Zn$_3$(BO$_3$)$_2$ (space group P$\bar{1}$), neutral oxygen-site vacancy ($\mathrm{V_{O}}$); HSE06 hybrid DFT; change in net magnetic moment per vacancy: 0.00 μB
K$_3$AlO$_3$ (space group C2/m); GW (G0W0@r²SCAN); theoretical bandgap energy: 5.85 eV
La4Si3 (space group I-43d); r²SCAN+rVV10; B$_0$: 54 GPa
K2NiF4-type Sr$_2$HfO$_4$; r2SCAN meta-GGA; ΔE$_f$: -3.43 eV atom⁻¹
Be$_8$Hf$_9$Te$_8$ (space group P$\bar{3}$m1); r²SCAN+rVV10; net spin moment: 0.00 μ_B/atom
Y2(SO4)3 (space group R-3c), (01-12) surface; r2SCAN meta-GGA; specific surface energy: 0.47 J m-2
Mg$_9$In$_2$O$_{12}$ (space group P$\bar{3}$m1); r2SCAN meta-GGA; mean atomic volume: 10.3 Å³/atom
Lu2Pt2O7 (space group Fd-3m); r2SCAN meta-GGA; theoretical bandgap energy: 2.00 eV
ZrTe$_3$ (space group P$\bar{3}$m1); r²SCAN+rVV10; mean atomic volume: 32.3 Å³/atom [lab value: ZrTe3 (P21/m): volume 28.95 Å³/atom (293 K, diffraction)]
MgSbTe2I (space group R-3m); rev-vdW-DF2; ΔE$_f$: -0.54 eV atom⁻¹
PbO (space group Cmcm); r²SCAN+rVV10; theoretical minimum direct energy gap: 2.34 eV; theoretical E$_{gap}$ with SO coupling: 2.02 eV [lab value: PbO (P4/nmm): smallest direct gap 2.84 eV (300 K, optical absorption); PbO (α, P4/nmm): band gap 1.96 eV (direct)]
Li$_2$CdGeO$_4$ (space group I$\bar{4}$2m); r2SCAN meta-GGA; crystal density: 4.76 g/cm³; energy relative to competing phases: 12 meV/atom; cohesion energy: 4.33 eV atom⁻¹
BeCoAlO$_4$(111) slab (space group Pnma), ISPIN = 1; r2SCAN meta-GGA; specific surface energy: 2.16 J m-2
K$_2$S (space group Amm2); r²SCAN+rVV10; net spin moment: 0.00 μ_B/atom
AgCu$_6$O$_8$(010) slab (space group Pmn2$_1$); r2SCAN meta-GGA; r²SCAN ΔE$_{ads}$(F): 0.59 eV
CsAlTaSi$_2$N$_5$ (space group Cm); r2SCAN meta-GGA; net spin moment: 0.00 μ_B/atom